Simulation summary

DFT-PBEsol predicts that B20 CoSi [P213, no. 198] (-3% biaxial strain in the (001) plane) has a computed E_g of 0.0 eV.
DFT-PBEsol predicts that cubic CaTiO3 [Pm-3m, no. 221] has a K_0 of 189 GPa. Measurements on CaTiO3 (orthorhombic perovskite, Pnma) find a bulk modulus of 181 GPa (300 K, high-pressure XRD equation of state).
DFT-PBE predicts that YInN2 [R-3m, no. 166] has an electron effective mass of 0.17 m₀.
DFT-PBEsol gives Ga5SbP4As2 [Cm] (on the lattice of Ga5AlP4As2) a DOS near E_F (about ±0.4 eV) of 0.200 states/eV per atom.